Zr2PtNiGe2 in P-4m2 by DFT-PBE => CBM effective mass 0.75 m0
SrSnS₃ in Pnma, [100] axis strained uniaxially by +4.5% by DFT-PBEsol => CBM effective mass 0.55 m0
ordered In₀.₂Ga₀.₄Al₀.₄As in I4̄m2, +1% isotropic strain within the (001) plane by DFT-PBEsol => CBM effective mass 0.04 m0
ordered Zn₁.₅Mg₁.₅N₂ in P2/m by DFT-PBE => CBM effective mass 0.18 m0
ordered CaBr₁.₅Cl₀.₅ in Pm, [001] axis strained uniaxially by +1.2% by DFT-PBEsol => CBM effective mass 0.72 m0
CaGe₂O₅ in P1̄, [010] axis strained uniaxially by +1.5% by revPBE+D3(BJ) => CBM effective mass 0.34 m0
ordered Ga₀.₇₅Al₀.₂₅N in Pm, -3% (001) biaxial strain, out-of-plane dimension fixed by PBE+D3 => CBM effective mass 0.23 m0
LiScAs₂O₇ in C2 by DFT-PBEsol => CBM effective mass 0.57 m0
CdI2-type hafnium(IV) selenide, under +3.6% shear between [112̄0] and [0001] by PBE+D3(BJ) (remark: doubtful: the gap is so narrow that the bands may be inverted) => CBM effective mass 0.39 m0
ordered Mg₀.₅Cd₀.₂₅Zn₀.₂₅Te in Pm by PBE+D3+SOC => CBM effective mass 0.13 m0
Na2BaMgPNO8 in P3 by WC => CBM effective mass 0.61 m0
open-framework Si (Si24) in Cmcm by DFT-PBE => CBM effective mass 0.30 m0 [lab value: Si (Fd-3m): electron mass 0.191 mₑ (the transverse mass)]
Ta₃VO₁₀ in Amm2, +1.6% isotropic strain within the (001) plane by r2SCAN+rVV10 (remark: doubtful) => CBM effective mass 1.47 m0
In₂GaP₃ in Cm, Cm atomic arrangement by DFT-r2SCAN => CBM effective mass 0.11 m0
Al₂GeSiO₇ in Cm, +0.5% isotropic strain within the (001) plane by DFT-PBE => CBM effective mass 0.44 m0
Na3AuO in Pm-3m by DFT-PBEsol => CBM effective mass 0.24 m0
MgPb₄S₃Se₂ in Cm, under +1.5% shear between [001] and [010] by DFT-PBE => CBM effective mass 0.22 m0
ScNbO4 in Cmmm, -1.2% biaxial strain in the (010) plane by DFT-PBE => CBM effective mass 0.87 m0
Ca5As3H in P63/mcm, +2% biaxial strain in the (0001) plane, other dimensions held by DFT-PBE (remark: doubtful) => CBM effective mass 0.41 m0
ordered WS₀.₂₅Te₁.₇₅ in Pm by rVV10 => CBM effective mass 0.49 m0
YAl3O6 in Pm by DFT-PBE => CBM effective mass 0.67 m0
Ga₂AlBN₄ in Pm, -1% isotropic strain within the (001) plane by DFT-PBE => CBM effective mass 0.36 m0
Pb₆ZnS₇ in R3̄m by DFT-r2SCAN => CBM effective mass 0.27 m0
Sr₂BN₂Br in R3̄m, -1% isotropic strain within the (0001) plane by revPBE+D3(BJ) => CBM effective mass 0.39 m0